Crystal, Symmetry, System, Functional, Remark, Result, measured
ScGaO3, Cm, "biaxial ε_∥ = -0.8%, (010) plane", r²SCAN, -, longest center-to-vertex distance in the Ga coordination polyhedron 2.131 angstrom; strain along the (010) plane normal 0.437 %, -
KLiH2Te2, Pm, -, GGA-PBE, -, average volume per atom 28.8 Å^3/atom, -
Si6C5Ge, Cm, -, DFT-LDA, -, DOS near E_F (about ±0.4 eV) 0.082 states/eV per atom, -
ordered In1.5Ga1.5N2Sb, Cm, "biaxial ε_∥ = +3%, (100) plane", MACE-MPA-0 (machine-learned potential), -, average volume per atom 19.3 Å^3/atom, -
SnWO5, Pmn21, "biaxial ε_∥ = -2%, (001) plane", vdW-DF2, -, electron effective mass 0.53 m_e, -
Si2GeO6, C222, P = 20 GPa, HSE06@PBE, -, theoretical band gap E_g 4.83 eV, -
CdZn4O5, Cm, -, MACE-MPA-0 (machine-learned potential), -, lowest optical phonon frequency at Γ (imaginary shown as negative) 63.83 cm-1, -
TiBiSc2O6, R3, lattice fixed to that of TiBiFe2O6, LAK, -, largest local magnetic moment (spin contribution) 0.364 μB, -
VO, R-3m, -, GGA-PBE, -, largest local magnetic moment (spin contribution) 2.146 μB, -
ordered Mg0.2Hg0.8S, R3m, -, MACE-MPA-0 (machine-learned potential), -, G_VRH 14.92 GPa; E_VRH 40.62 GPa; elastic stiffness constant C11 71.11 GPa; elastic stiffness constant C12 42.92 GPa; elastic stiffness constant C13 32.76 GPa; elastic stiffness constant C33 79.07 GPa, -
NdY3Co16B4, P6/mmm, -, GGA-PBE, -, ΔE_f -0.28 eV per atom, -
Pb4SiC3, P3m1, at 2 GPa, DFT-LDA, -, DOS near E_F (about ±0.2 eV) 0.259 states/eV per atom, -
Pb2STe, R-3m, +1% biaxial strain in the (11-20) plane, GGA-PBEsol, -, strain along the (11-20) plane normal -0.742 %, -
Ruddlesden-Popper Sr2TiO4, -, -, revTPSS, -, theoretical band gap E_g 2.11 eV, "band gap = 3.46 eV (K2MgF4-type layered perovskite, powder, diffuse reflectance spectroscopy)"
CoNiGeSi, Pmn21, -1.2% uniaxial strain along [010], DFT-LDA, -, DOS near E_F (about ±0.2 eV) 0.343 states/eV per atom; total energy per atom referenced to zero strain 0.540 meV atom⁻¹; uniaxial normal stress (compression negative) -1.242 GPa, -
HfVSe4, Cmmm, uniaxial strain ∥ [100]: +3%, GGA-PBEsol, -, average volume per atom 22.9 Å^3/atom, -
Ag2H2OS, Pm, lattice fixed to that of Na2H2OS, GGA-PBEsol, -, ⟨d_NN⟩ 1.531 angstrom; mean distance between the Ag site and its first-shell neighbors 2.667 angstrom, -
In2AlP2As, Imm2, uniaxial strain ∥ [010]: -3%, GGA-PBEsol, -, directional harmonic mean hole mass ⟨1/m_h*⟩⁻¹ 0.180 m_e; total energy per atom referenced to zero strain 6.748 meV atom⁻¹; uniaxial normal stress (compression negative) -2.953 GPa, -
CuSnO3, C2/m, -, GGA-PBEsol, -, DOS near E_F (about ±0.2 eV) 0.318 states/eV per atom; degree of spin polarisation around E_F -99.66 %; largest local magnetic moment (spin contribution) 0.604 μB, -
NaLiMg2F6, Amm2, at 5 GPa, MS2, -, theoretical min. direct gap 8.042 eV, -
Nb2InC MAX phase, -, "(11-20) in-plane biaxial strain of +1.5%, no out-of-plane cell relaxation", revTPSS, -, DOS near E_F (about ±0.2 eV) 0.458 states/eV per atom, -
K2MoCl3Br3, R3m, -, GGA-PBE, -, average volume per atom 30.6 Å^3/atom, -
C, -, "free-standing 2D crystal, isotropic in-plane strain of -0.5%", HSE, doubtful: it includes the strain energy of another functional's geometry, total energy per atom referenced to zero strain 0.602 meV atom⁻¹, -
InB5N4P2, P3m1, -, r2SCAN+D3(BJ), -, DOS near E_F (about ±0.4 eV) 0.239 states/eV per atom, -